First-principles data

crystal	symmetry	case	functional	remark	result	measured
CdI2-type MgI2	P-3m1	-	r2SCAN+rVV10	-	average volume per atom 34 Å³ per atom	volume 34.18 Å³/atom (150 K, diffraction)
V2Ta2BaO11	R-3m	-	r²SCAN	-	electronic part of the relative permittivity at the r²SCAN level 4.08	-
CuKRbP	Pnma	-	HSE	-	calculated minimum direct band gap 1.86 eV	-
RbGeBr3	Pc	-	r2SCAN+rVV10	-	calculated minimum direct band gap 1.51 eV	-
BaNiAs	Cmce	-	r²SCAN	-	average volume per atom 24 Å³ per atom	-
AlN: AlN with 1 Ge, 1 O and 1 H added, and 1 Al and 2 N removed, structure b296d1	-	-	our DFT code (PBEsol)	-	total energy change from the initial state -1.50 eV	-
BiPbRbF6	Cmcm	-	r²SCAN	-	calculated energy gap 4.7 eV	-
PdCs2F6	Fm-3m	-	r2SCAN+rVV10	-	average volume per atom 19 Å³ per atom	volume 20.25 Å³/atom (diffraction)
CdTl2Cl4	C2/c	-	r2SCAN+rVV10	-	magnetic moment per atom 0.0 μB per atom	-
half-Heusler SnIrTi	-	-	r²SCAN	-	ΔHf -0.7 eV atom⁻¹	-
CsBa2PtAu2	Cmcm	-	GGA-PBE	-	magnetic moment per atom 0.0 μB per atom	-
Si: the Si(001) surface with 1 Sb, 1 Si and 3 H added, structure 2c6929	-	-	our DFT code (PBEsol)	-	total energy change from the initial state -1.95 eV	-
GaN: GaN with 1 Al and 2 H added, and 1 Ga removed, in charge state +2, structure fbb4e1	-	-	r²SCAN	-	total energy change from the initial state -0.30 eV	-
LaPdCu4	F-43m	-	r²SCAN	-	magnetic moment per atom 0.0 μB per atom	-
Bi2TlO2Cl5	Cc	-	HSE06+D3	-	ΔHf -1.1 eV atom⁻¹	-
Zr Σ7(21-30) grain boundary with two Ni atoms	-	-	our DFT code (PBE)	-	excess energy per unit grain boundary area -0.703 J/m²; E_seg -1.71 eV per solute	-
PtTe (0001) surface	R-3m	-	r2SCAN+rVV10	-	work function φ 4.5 eV	-
cation-initiated GaInAs2 on GaAs under +0% strain	-	-	our DFT code (PBE)	positive if it keeps its carrier in the second material	valence band offset -0.207 eV; conduction band offset (CBO) -0.296 eV	-
ZnS2	P-421m	neutral Zn-site vacancy (V_Zn)	r²SCAN	-	vacancy-induced Δμ_tot 0.00 Bohr magnetons	-
InAsO4	Cmcm	-	r2SCAN+rVV10	-	effective mass of electrons 0.31 m_0	-
Rb2CdBr6	P21/c	-	r2SCAN+rVV10	-	ΔHf -1.2 eV atom⁻¹	-
Au3CsS2	P-3m1	-	r2SCAN+rVV10	-	ΔHf -0.5 eV atom⁻¹	-
+2% strained Pt(111) with a surface layer of Pd and a subsurface layer of Cu	-	-	VASP (RPBE)	-	normalized first moment of the d-projected DOS -1.40 eV; lowest second-layer exchange energy 0.35 eV; deviation of OH above the scaling line 0.23 eV; overpotential η of oxygen reduction 0.660 V	-
ZnPt	Pm-3m	-	r²SCAN	-	average volume per atom 14 Å³ per atom	ZnPt (P4/mmm): volume 14.40 Å³/atom (diffraction)
Cd2HgCl6	C2/m	-	r2SCAN+D4	-	average volume per atom 25 Å³ per atom	-
Al6TaHf	P4/mmm	-	r²SCAN	-	ΔHf -0.4 eV atom⁻¹	-
Co2Sm3Ge4 (001) surface	C2/m	-	RPBE	-	ΔE_H (RPBE) -0.79 eV; CH3 adsorption energy (RPBE) 0.29 eV; relative adsorption energy Ead(H) − Ead(CH3) at the RPBE level -1.07 eV	-
SrGeTeO6	P312	-	r²SCAN	-	magnetic moment per atom 0.0 μB per atom	-
defect chalcopyrite HgAl2Se4	I-4	-	vdW-DF-cx	-	density 5.33 g/cm^3; energy relative to competing phases -14 meV atom⁻¹	HgAl2Se4 (spinel, Fd-3m): density 6.06 g/cm³ (metastable high-pressure phase, X-ray density)
michenerite (PdBiTe)	-	-	r²SCAN	-	magnetic moment per atom 0.0 μB per atom	-
Be2SiO4	R-3	-	r²SCAN	-	average volume per atom 9 Å³ per atom	volume 8.82 Å³/atom (diffraction)
ThY2Ge2	P4/mbm	-	r²SCAN	-	magnetic moment per atom 0.0 μB per atom	-